DFT results

[r2SCAN] Ra3Pd2PtCd3 (P-62m, #189): ρ_calc = 9.19 g/cm³, energy relative to competing phases = 51 meV/atom, cohesion energy = 2.86 eV atom⁻¹, Fermi-level density of states = 0.31 per eV per atom
[r2SCAN] Rb12Zr6AsF33 (P1): ε_inf = 2.47, frequency of the lowest-lying optical mode = 23 1/cm, highest phonon frequency at Γ with the non-analytical term correction = 586 1/cm, max. principal BEC of Zr = 6.61 e, largest principal refractive index = 1.70
[r2SCAN with spin-orbit coupling] BiHg2F5 (Amm2, #38): bandgap computed using r2SCAN with SOC = 2.98 eV
[r2SCAN+rVV10] NbVS6 (P-1, #2): m_e* = 0.69 mₑ
[r2SCAN] Mg2PBr (R-3m): cell volume per atom = 23.2 Å³ per atom
[PBEsol, Reuss's bound at 300 K] TbMg (Pm-3m, #221): B_R (300 K, PBEsol) = 41 GPa
[isotropic Eliashberg theory in PBEsol] Ag3GeTe4 (I-42m, #121): T_c (isotropic Migdal–Eliashberg) = 0.0 K
[r2SCAN] SrBAsO5 (P3121): calculated bandgap energy = 4.27 eV
[PBEsol, quasi-harmonic to first order] diniobium carbide (Nb2C) (P-3m1, #164): average linear thermal expansion coefficient at room temperature (PBEsol) = 4.5 ×10⁻⁶ K⁻¹, average linear thermal expansion coefficient from 300 to 1000 K calculated with PBEsol = 5.2 ×10⁻⁶ K⁻¹, average Grüneisen parameter at room temperature (PBEsol) = 1.28; vs measured: Nb2C (phase not stated): linear thermal expansion coefficient 7 10⁻⁶/K (285 to 463 K)
[r2SCAN] periclase (magnesium oxide): ρ_calc = 3.58 g/cm³, energy relative to competing phases = -1559 meV/atom; vs measured: density 3.58 g/cm³ (periclase, 298 K)
[HSE06] CsHgIBr2 (Pmm2, #25): calculated bandgap energy = 2.25 eV
[r2SCAN] SbTe3 (R-3m, #166), element: Te: average screening contribution to the Te 3d5/2 shift = 0.19 eV
[r2SCAN] sodium tellurite (Na2TeO3) (Cc, #9): bulk modulus B_0 = 36 GPa
[r2SCAN] BaPdP (P-6m2, #187): E_form = -1.07 eV atom⁻¹
[r2SCAN] YMgPdSn (F-43m, #216): cell volume per atom = 20.5 Å³ per atom
[r2SCAN] fluorite-type nickel disilicide: electrical resistivity due to phonon scattering at room temperature in the direction of highest conductivity, calculated with r²SCAN = 11.69 μΩ cm, ρ_max/ρ_min over crystal directions in r2SCAN = 1, Ziman resistivity ρ_e-ph at T = 77 K (r²SCAN) = 1.43 μΩ cm, phonon-limited TCR at room temperature = 0.39 % per K, τ_Drude (300 K, r2SCAN) = 14.6 fs, ħω_p (r²SCAN) = 5.36 eV; vs measured: plasma energy 4.6 eV
[r2SCAN+rVV10] rubidium germanium chloride (RbGeCl3) (P-3m1, #164): net magnetization = 0.00 Bohr magnetons per atom
[r2SCAN] Ta2WB2 (P4/mbm, #127): cell volume per atom = 12.2 Å³ per atom
[r2SCAN] Li2PtGa (P42/mmc, #131): cell volume per atom = 13.7 Å³ per atom; vs measured: Li2PtGa (F-43m): volume 13.97 Å³/atom (diffraction)
[HSE06] CsBa3SnBi (R3m): calculated direct band gap = 0.86 eV
[r2SCAN+rVV10] Cu5SnSb3 (Imm2): spectrally averaged (700–1350 nm) volume-normalised absorption of a small nanosphere in water = 2.2 μm² per μm³, spectrally averaged (400–700 nm) volume-normalised absorption of a small nanosphere in water = 16.3 μm² per μm³
[the learned potential PET-MAD, at its own relaxed structure and not DFT's] K2TiTe2Se (Cmc21): MLIP-relaxed volume = 36.00 Å³ per atom, formation energy from a machine learning potential at its own optimized geometries = -1.224 eV atom⁻¹, ML-potential decomposition energy (negative if stable, all structures relaxed with the same potential) = 26 meV/atom
[r2SCAN] CdBeSi2O6 (C222, #21): ρ_calc = 3.57 g/cm³, cohesion energy = 5.74 eV atom⁻¹
[r2SCAN] Na2PtS2 (Cmc21, #36): ε_inf = 5.75